Simulation summary

r2SCAN+rVV10 gives wurtzite magnesium monosulfide a volume of 22.5 Å³ per atom. Experimentally, MgS (Fm-3m) has a volume of 17.61 Å³/atom (diffraction). r²SCAN predicts that Ga<sub>2</sub>BeGeN<sub>4</sub> (space group #111) has a volume of 10.3 Å³ per atom. r²SCAN predicts that ZnCu<sub>2</sub>La<sub>2</sub>CaSb<sub>4</sub> (space group #122) has a volume of 24.4 Å³ per atom. r2SCANh gives Ge<sub>3</sub>Si (space group #156) a volume of 21.9 Å³ per atom. r²SCAN predicts that Pd<sub>2</sub>K<sub>2</sub>Ge (space group #71) has a volume of 25.0 Å³ per atom. r2SCAN+rVV10 gives TaCsB<sub>2</sub>O<sub>6</sub> (space group #31) a volume of 14.4 Å³ per atom. Experimentally, TaCsB2O6 (Pmn21) has a volume of 14.41 Å³/atom (diffraction). r²SCAN predicts that ZnTi<sub>4</sub>B<sub>4</sub> (space group #71) has a volume of 10.9 Å³ per atom. r²SCAN predicts that MgSc<sub>2</sub>O (space group #166) has a volume of 17.2 Å³ per atom.